{"formula": "orthorhombic CsPN2", "sg": "Cmce", "xc": "HSE06 hybrid DFT", "calculated least direct gap [eV]": 4.06}
{"formula": "orthorhombic BaCdO2", "sg": "Pnma", "xc": "HSE06 hybrid DFT", "calculated least direct gap [eV]": 2.40}
{"formula": "Zn3BeSe4", "sg": "I-42m", "xc": "HSE06 hybrid DFT", "calculated least direct gap [eV]": 2.91, "calculated band gap with spin-orbit coupling [eV]": 2.77, "density [g/cm³]": 5.04, "energy above competing phases [meV/atom]": 13}
{"formula": "Sr3AlN3", "sg": "P63/m", "xc": "HSE06 hybrid DFT", "calculated least direct gap [eV]": 1.41}
{"formula": "tetragonal CuMg2InS4", "sg": "I-42m", "xc": "HSEsol", "calculated least direct gap [eV]": 2.45, "calculated band gap with spin-orbit coupling [eV]": 2.44, "density [g/cm³]": 3.42, "energy above competing phases [meV/atom]": 40}
{"formula": "Ga2AlN3", "sg": "Cmc21", "xc": "HSE06 hybrid DFT", "calculated least direct gap [eV]": 4.00, "measured": "Ga2AlN3 (alloy, P63mc): band gap = 4.09 eV (film, photoluminescence peak)"}
{"formula": "In2HfO5", "sg": "Pnma", "xc": "HSE06 hybrid DFT", "calculated least direct gap [eV]": 3.17, "calculated band gap with spin-orbit coupling [eV]": 3.12}
{"formula": "NaAlSi2N4", "sg": "I-4", "xc": "HSE06 hybrid DFT", "calculated least direct gap [eV]": 4.83}
{"formula": "monoclinic InSbS4", "sg": "P2/m", "xc": "HSE06 hybrid DFT", "calculated least direct gap [eV]": 1.27}
{"formula": "rhombohedral K2VTe3O12", "sg": "R-3m", "xc": "HSE06 hybrid DFT", "calculated least direct gap [eV]": 2.58, "calculated band gap with spin-orbit coupling [eV]": 2.42}
{"formula": "rhombohedral HgInAsSe", "sg": "R3m", "xc": "HSE06 hybrid DFT", "calculated least direct gap [eV]": 0.20}
{"formula": "Ca3SnTe4", "sg": "R-3m", "xc": "HSE06 hybrid DFT", "calculated least direct gap [eV]": 1.92}
{"formula": "Ba5Nb2O9(O2)", "sg": "C2/c", "xc": "HSE06 hybrid DFT", "calculated least direct gap [eV]": 4.24, "calculated band gap with spin-orbit coupling [eV]": 4.23, "density [g/cm³]": 5.97, "energy above competing phases [meV/atom]": 10}
{"formula": "monoclinic LiBeN", "sg": "P2_1/c", "xc": "HSE06 hybrid DFT", "calculated least direct gap [eV]": 4.17}
{"formula": "monoclinic Ag2In2GeS6", "sg": "Cc", "xc": "HSE06 hybrid DFT", "calculated least direct gap [eV]": 2.02, "calculated band gap with spin-orbit coupling [eV]": 2.02, "measured": "optical gap = 2.0 eV (single crystal, 200 K), band gap = 1.96 eV (monoclinic)"}
{"formula": "chalcopyrite cadmium germanium arsenide", "xc": "HSE06 hybrid DFT", "calculated least direct gap [eV]": 0.52, "measured": "band gap = 0.53 eV (0 K)"}